According to PBE+D3, Cd2MgSe2Te [P3m1] has a direction-averaged hole mass m_h (harmonic mean) of 0.268 m_0.
At the r2SCAN+D3(BJ) level, Mg3Sb2 [P-3m1] shows a bulk modulus K of 49 GPa. When it is measured, the bulk modulus is 38 GPa (trigonal CaAl2Si2-type, 300 K, equation of state fit to powder XRD).